- ScInGa2O6 in R3, +0.8% biaxial strain parallel to (0001): DFT-PBEsol a-axis length 5.262 angstrom, c lattice constant 13.69 angstrom, density ρ 5.999 g/cc, average nearest-neighbor distance ⟨dNN⟩ 1.977 angstrom, shortest center-to-vertex distance in the Sc coordination polyhedron 2.075 angstrom, longest Sc–neighbour distance in the first coordination sphere 2.176 angstrom
- Hf2ZrTiO8 in Cm, at 8 GPa: DFT (r2SCAN) a-axis length 10.81 angstrom, b-axis lattice constant 3.915 angstrom, c lattice constant 7.807 angstrom, density ρ 6.712 g/cc, average nearest-neighbor distance ⟨dNN⟩ 1.983 angstrom, shortest center-to-vertex distance in the O coordination polyhedron 1.917 angstrom
- Cu2GaAlS4 in I-4: DFT-PBE a-axis length 5.373 angstrom, c lattice constant 10.62 angstrom, density ρ 3.812 g/cc, average nearest-neighbor distance ⟨dNN⟩ 2.303 angstrom, shortest center-to-vertex distance in the S coordination polyhedron 2.288 angstrom, longest S–neighbour distance in the first coordination sphere 2.335 angstrom
- CoGe2 in Cmce, +1% uniaxial deformation along [010]: DFT-PBEsol a-axis length 10.73 angstrom, b-axis lattice constant 5.653 angstrom, c lattice constant 5.587 angstrom, density ρ 8.002 g/cc, average nearest-neighbor distance ⟨dNN⟩ 2.446 angstrom, shortest center-to-vertex distance in the Co coordination polyhedron 2.440 angstrom [experiment: unstrained CoGe2 (face-centered orthorhombic): density 7.5 g/cm³]
- TiCr3Al2C2 in P3m1: DFT-PBEsol a-axis length 2.865 angstrom, c lattice constant 12.82 angstrom, density ρ 5.135 g/cc, average nearest-neighbor distance ⟨dNN⟩ 2.136 angstrom, shortest center-to-vertex distance in the Al coordination polyhedron 2.635 angstrom, longest Al–neighbour distance in the first coordination sphere 2.865 angstrom
- Y2NiSi4O12 in C2/m: PBE+U a-axis length 7.014 angstrom, b-axis lattice constant 14.57 angstrom, c lattice constant 4.797 angstrom, β (conventional cell) 101.5 degrees
- W2S3Se in Cm, +2% biaxial strain in the (100) plane: PBE+D3(BJ) a-axis length 12.29 angstrom, b-axis lattice constant 3.251 angstrom, c lattice constant 5.626 angstrom, density ρ 8.110 g/cc, average nearest-neighbor distance ⟨dNN⟩ 2.440 angstrom, shortest center-to-vertex distance in the S coordination polyhedron 2.415 angstrom
- AlB3P4 in Pmm2, P = 1.5 GPa: PBE+D3(BJ) a-axis length 3.334 angstrom, b-axis lattice constant 6.516 angstrom, c lattice constant 5.966 angstrom, density ρ 2.349 g/cc, average nearest-neighbor distance ⟨dNN⟩ 1.908 angstrom, mean radius of the first coordination shell around the phosphorus site 1.909 angstrom
- γ-CuTi-type ZrAg: DFT-PBEsol a-axis length 3.445 angstrom, c lattice constant 6.530 angstrom, density ρ 8.532 g/cc, average nearest-neighbor distance ⟨dNN⟩ 2.877 angstrom, shortest interatomic distance involving Ag 2.849 angstrom [experiment: a = 3.47 Å (TiCu type (B11))]
- B4NPAs2 in Pmm2: PBE+D3(BJ) a-axis length 3.126 angstrom, b-axis lattice constant 6.915 angstrom, c lattice constant 5.461 angstrom, density ρ 3.349 g/cc, average nearest-neighbor distance ⟨dNN⟩ 1.727 angstrom
- Ge4SSe2Te in Pm: rev-vdW-DF2 a-axis length 4.444 angstrom, b-axis lattice constant 3.923 angstrom, c lattice constant 11.13 angstrom, density ρ 5.203 g/cc, average nearest-neighbor distance ⟨dNN⟩ 2.556 angstrom, β (conventional cell) 90.43 degrees
- NaCo2BiO4 in P4/nmm: PBE+U a-axis length 7.488 angstrom, c lattice constant 4.272 angstrom
- BaSr2TiMoO8 in R3m: DFT-PBEsol a-axis length 5.821 angstrom, c lattice constant 20.50 angstrom, density ρ 4.839 g/cc, average nearest-neighbor distance ⟨dNN⟩ 1.945 angstrom
- SbNbF8 in C2/m: PBE+D3(BJ) a-axis length 8.978 angstrom, b-axis lattice constant 4.202 angstrom, density ρ 4.070 g/cc, average nearest-neighbor distance ⟨dNN⟩ 1.972 angstrom, β (conventional cell) 118.2 degrees
- WMo3N4 in P2/m: DFT-PBE a-axis length 4.946 angstrom, b-axis lattice constant 2.858 angstrom, c lattice constant 5.715 angstrom, density ρ 10.85 g/cc, average nearest-neighbor distance ⟨dNN⟩ 2.175 angstrom, β (conventional cell) 90.03 degrees
- TiHf2NbO8 in P2, -1.5% uniaxial strain along [010]: DFT-PBEsol a-axis length 5.603 angstrom, b-axis lattice constant 5.475 angstrom, c lattice constant 5.799 angstrom, density ρ 6.668 g/cc, average nearest-neighbor distance ⟨dNN⟩ 1.989 angstrom, shortest center-to-vertex distance in the O coordination polyhedron 1.964 angstrom
- TiGe3O8 in C2/m: DFT-PBEsol a-axis length 8.930 angstrom, b-axis lattice constant 5.824 angstrom, c lattice constant 4.467 angstrom, density ρ 5.629 g/cc, average nearest-neighbor distance ⟨dNN⟩ 1.896 angstrom, β (conventional cell) 90.19 degrees
- TaS2, 2D form: DFT-PBEsol a-axis length 3.331 angstrom, average nearest-neighbor distance ⟨dNN⟩ 2.461 angstrom, thickness between the outermost atoms 3.070 angstrom
- MoReS4 in Pmma: PBE+D3(BJ) a-axis length 12.06 angstrom, b-axis lattice constant 3.110 angstrom, c lattice constant 5.445 angstrom, density ρ 6.674 g/cc, average nearest-neighbor distance ⟨dNN⟩ 2.388 angstrom, shortest center-to-vertex distance in the S coordination polyhedron 2.373 angstrom
- K2MnF4 in I4/mmm, -0.5% biaxial strain parallel to (001): DFT-PBEsol a-axis length 4.137 angstrom, c lattice constant 13.16 angstrom, density ρ 3.083 g/cc, average nearest-neighbor distance ⟨dNN⟩ 2.220 angstrom, shortest center-to-vertex distance in the K coordination polyhedron 2.572 angstrom, longest K–neighbour distance in the first coordination sphere 2.931 angstrom [experiment: unstrained K2MnF4 (K2NiF4 type, I4/mmm): density 3 g/cm³ (pycnometry); unstrained K2MnF4 (K2NiF4 type, tetragonal, I4/mmm): a = 4.171, c = 13.259 Å (single crystal, 300 K, neutron diffraction)]
- TiSi6C7 in R3m, -1.5% biaxial strain parallel to (0001): DFT-PBEsol a-axis length 3.057 angstrom, c lattice constant 54.08 angstrom, density ρ 3.419 g/cc, average nearest-neighbor distance ⟨dNN⟩ 1.880 angstrom, shortest center-to-vertex distance in the Ti coordination polyhedron 1.965 angstrom, longest Ti–neighbour distance in the first coordination sphere 2.056 angstrom
- MnOTe in Imm2, +2% biaxial strain in the (001) plane: DFT-PBEsol a-axis length 7.018 angstrom, b-axis lattice constant 7.018 angstrom, c lattice constant 9.368 angstrom, density ρ 5.717 g/cc, average nearest-neighbor distance ⟨dNN⟩ 2.158 angstrom, shortest center-to-vertex distance in the Te coordination polyhedron 2.676 angstrom [experiment: unstrained MnOTe (phase not stated): density 5.08 g/cm³ (powder)]
- ZnSiN2 in P3m1, +1.5% biaxial strain in the (0001) plane: DFT-PBE a-axis length 3.119 angstrom, c lattice constant 5.238 angstrom, density ρ 4.572 g/cc, average nearest-neighbor distance ⟨dNN⟩ 1.802 angstrom, shortest center-to-vertex distance in the Zn coordination polyhedron 1.969 angstrom, longest Zn–neighbour distance in the first coordination sphere 2.130 angstrom
- cubic GeSe: DFT (r2SCAN) a-axis length 5.617 angstrom, density ρ 5.683 g/cc, average nearest-neighbor distance ⟨dNN⟩ 2.808 angstrom, shortest center-to-vertex distance in the Se coordination polyhedron 2.808 angstrom, longest Se–neighbour distance in the first coordination sphere 2.808 angstrom [experiment: a = 5.73 Å (high-temperature cubic B1); GeSe (orthorhombic, Pnma): density 5.52 g/cm³]
- In6Ga2Se5S3 in Pm, -1.6% biaxial strain parallel to (001): PBE+D3(BJ) a-axis length 6.658 angstrom, b-axis lattice constant 3.833 angstrom, c lattice constant 16.60 angstrom, density ρ 5.170 g/cc, average nearest-neighbor distance ⟨dNN⟩ 2.507 angstrom, shortest center-to-vertex distance in the In coordination polyhedron 2.504 angstrom
- B1 LiBr, P = 3 GPa: DFT (r2SCAN) a-axis length 5.306 angstrom, density ρ 3.862 g/cc, average nearest-neighbor distance ⟨dNN⟩ 2.653 angstrom, shortest center-to-vertex distance in the Li coordination polyhedron 2.653 angstrom, longest Li–neighbour distance in the first coordination sphere 2.653 angstrom, ΔV/V0 -8.085 % [experiment: LiBr (Fm-3m) at ambient pressure: a = 5.49 Å (298 K), density 3.464 g/cm³ (298 K, given as specific gravity)]
- Sn3SiGe4 in P3m1: DFT-PBEsol a-axis length 4.212 angstrom, c lattice constant 13.85 angstrom, density ρ 5.265 g/cc, average nearest-neighbor distance ⟨dNN⟩ 2.522 angstrom, shortest center-to-vertex distance in the Sn coordination polyhedron 2.606 angstrom, longest Sn–neighbour distance in the first coordination sphere 2.830 angstrom
- ScTiBiAlO6 in R3: DFT-PBEsol a-axis length 5.391 angstrom, c lattice constant 13.51 angstrom, density ρ 6.221 g/cc, average nearest-neighbor distance ⟨dNN⟩ 1.984 angstrom, shortest center-to-vertex distance in the Bi coordination polyhedron 2.278 angstrom, longest Bi–neighbour distance in the first coordination sphere 2.278 angstrom
- TaMoPt2Se8 in P-6m2, +1.6% uniaxial deformation along [1-100]: r²SCAN+rVV10 a-axis length 3.494 angstrom, c lattice constant 24.95 angstrom, density ρ 8.261 g/cc, average nearest-neighbor distance ⟨dNN⟩ 2.550 angstrom, shortest center-to-vertex distance in the Se coordination polyhedron 2.501 angstrom, longest Se–neighbour distance in the first coordination sphere 2.608 angstrom
- BiRuO3 in R3c: DFT (r2SCAN) a-axis length 5.748 angstrom, c lattice constant 12.73 angstrom, density ρ 9.796 g/cc, average nearest-neighbor distance ⟨dNN⟩ 2.114 angstrom, shortest center-to-vertex distance in the O coordination polyhedron 2.051 angstrom, longest O–neighbour distance in the first coordination sphere 2.067 angstrom
- MnVF5 in C2/c: PBE+U a-axis length 8.867 angstrom, b-axis lattice constant 6.399 angstrom, c lattice constant 7.677 angstrom, β (conventional cell) 115.9 degrees
- marcasite FeS2 in Pnnm, +1% biaxial strain parallel to (001): DFT-PBE a-axis length 4.481 angstrom, b-axis lattice constant 5.465 angstrom, c lattice constant 3.374 angstrom, density ρ 4.822 g/cc, average nearest-neighbor distance ⟨dNN⟩ 2.248 angstrom, shortest center-to-vertex distance in the S coordination polyhedron 2.248 angstrom [experiment: FeS2 (marcasite, Pnnm): a = 4.447, b = 5.429, c = 3.385 Å (single crystal, 160 K, Pnnm setting, single-crystal X-ray diffraction, on the paper's own axes); unstrained FeS2 (marcasite, Pnnm): density 4.8 g/cm³]